Calculated properties

[MACE-MPA-0 (machine-learned potential)] WYMgBaO6 (Cm): Voigt–Reuss–Hill shear modulus = 50.32 GPa, aggregate Young's modulus Y (VRH) = 132.5 GPa, Poisson's ratio νH in the Hill approximation = 0.317, polycrystalline longitudinal sound velocity = 5.460 km/s, isotropic aggregate VS = 2.827 km/s, Debye temperature (elastic) = 391.0 K
[TASK] alpha-PbO2-type stannic oxide (Pbcn), +2.4% biaxial strain in the (001) plane, other dimensions held: calculated energy band gap = 2.5 eV [measured: SnO2 (Pbcn): band gap 3.74 eV (film, optical transmission)]